Calculated properties

sodium metaplumbate (No. 12)
functional: r2SCAN
formation energy from the elements: -1.5 eV atom⁻¹
expt.: Na2PbO3 (phase not stated): formation enthalpy = -205 kcal/mol (298 K)

Y4MgCo6Ge6 (Im-3m)
functional: r2SCAN
formation energy from the elements: -0.5 eV atom⁻¹

SnZrPt2 (No. 194)
functional: r2SCAN
formation energy from the elements: -0.9 eV atom⁻¹

MgCu2SiTe4 (No. 121)
functional: r2SCAN+rVV10
formation energy from the elements: -0.3 eV atom⁻¹

Pb2InRh3 (No. 187)
functional: r2SCAN+rVV10
formation energy from the elements: -0.2 eV atom⁻¹

Rb3SiF7 (No. 127)
functional: r2SCAN
formation energy from the elements: -3.3 eV atom⁻¹

MoTc2Al (Fm-3m)
functional: r2SCAN
formation energy from the elements: -0.3 eV atom⁻¹

arsenious sulfide (No. 33)
functional: r2SCAN+rVV10
formation energy from the elements: -0.2 eV atom⁻¹
expt.: As2S3 (α, orpiment, P21/c): formation enthalpy = -85.8 kJ/mol (298.15 K)

PtY (No. 221)
functional: r2SCAN
formation energy from the elements: -1.3 eV atom⁻¹
expt.: PtY (Pnma): formation enthalpy = -208 kJ/mol, or -1.078 eV/atom (powder, direct synthesis calorimetry at 1473 K)

Pt5NiZr2 (No. 123)
functional: r2SCAN
formation energy from the elements: -1.0 eV atom⁻¹

MoZnBa2O6 (No. 164)
functional: HSE06
formation energy from the elements: -2.2 eV atom⁻¹

AlCaGe (No. 186)
functional: PBEsol
formation energy from the elements: -0.4 eV atom⁻¹